Ti2HfN3 in P-3m1, #164
functional: DFT-LDA
N(E) within ~0.2 eV of EF: 0.362 states/eV per atom

ordered Hf0.75Zr0.25C in Cmmm, #65
functional: DFT (PBE)
N(E) within ~0.2 eV of EF: 0.141 states/eV per atom

diamond (C), at 6 GPa
functional: GFN1-xTB (tight binding)
cell volume per atom: 5.5 Å³ per atom
observed: C (Fd-3m) at ambient pressure: volume 5.67 Å³/atom (303 K, diffraction)

rock salt ScN
functional: r2SCAN meta-GGA
Hill shear modulus: 169.1 GPa
E_VRH: 401.7 GPa
elastic constant C11: 422.5 GPa
elastic constant C12: 110.7 GPa
elastic constant C44: 178.4 GPa

ordered CsBr0.5I0.5 in P4/mmm, #123, -1% biaxial strain in the (001) plane
functional: DFT (PBE)
strain-induced change in total energy: 0.822 meV per atom
half-trace of the in-plane stress tensor (compression negative): -0.273 GPa

ScAuNAs in R3m, at 3 GPa
functional: DFT (PBEsol)
lattice parameter along the a axis: 3.567 Å
unit-cell parameter c: 19.59 Å
calculated density: 7.632 g cm⁻³
average nearest-neighbor distance: 2.142 Å
mean first-shell distance at the Sc site: 1.965 Å

CdI2, isolated sheet, +3% biaxial strain in its plane
functional: DFT-LDA
hole effective mass (harmonic mean over directions): 0.597 m0
strain-induced change in total energy: 10.05 meV per atom
mean normal membrane stress (tension positive): 1.059 N/m

cubic CsO4Cl, +0.5% uniaxial strain along [110]
functional: HSE06@PBE
calculated energy gap: 7.21 eV

Au
functional: DFT (PBE)
N(E) within ~0.2 eV of EF: 0.294 states/eV per atom
mean Fermi speed: 13.13 10⁵ m/s
Hill shear modulus: 20.81 GPa
E_VRH: 59.62 GPa
elastic constant C11: 163.3 GPa
elastic constant C12: 138.8 GPa
observed: shear modulus 27 GPa (polycrystal, pure, annealed), Young's modulus 82.7 GPa (298 K), C11 192.9 GPa (single crystal), C12 163.8 GPa (single crystal)

GaB3N2Sb2 in P3m1, #156
functional: DFT (PBEsol)
calculated density: 5.796 g cm⁻³
average nearest-neighbor distance: 1.925 Å
lattice parameter along the a axis: 3.347 Å
unit-cell parameter c: 11.03 Å
⟨dNN⟩ (Sb site, 4-fold coordination): 2.191 Å

ordered BiTe0.5Se0.5 in P3m1, #156, -1.5% uniaxial strain along [1-100]
functional: PBE+D3(BJ)
cell volume per atom: 31.1 Å³ per atom

ordered Ta0.25Nb0.75Se2 in P2/m, #10
functional: DFT (PBEsol)
N(E) within ~0.4 eV of EF: 0.643 states/eV per atom

wurtzite ZnTe in P63mc, #186
functional: DFT (PBE)
elastic constant C33: 87.52 GPa
elastic constant C44: 18.48 GPa
isotropic Poisson ratio (VRH): 0.281
isotropic aggregate VP: 3.647 km/s
transverse sound velocity vt of the polycrystalline aggregate: 2.014 km/s
θD from the mean sound velocity: 216.1 K
observed: ZnTe (F-43m): Poisson's ratio 0.31, longitudinal speed of sound 3.8 km/s (298 K); ZnTe (sphalerite, F-43m): Debye temperature 226 K (0 K)

ordered SnS0.5Se0.25Te0.25 in Pm, #6, +0.5% biaxial strain in the (100) plane
functional: GLLB-SC
me*: 0.24 m0

wurtzite HgSe
functional: DFT (PBE)
cell volume per atom: 30.9 Å³ per atom
observed: HgSe (F-43m): volume 27.98 Å³/atom (diffraction)

LiCuIBr in P3m1
functional: r2SCAN meta-GGA
bulk modulus B0: 28 GPa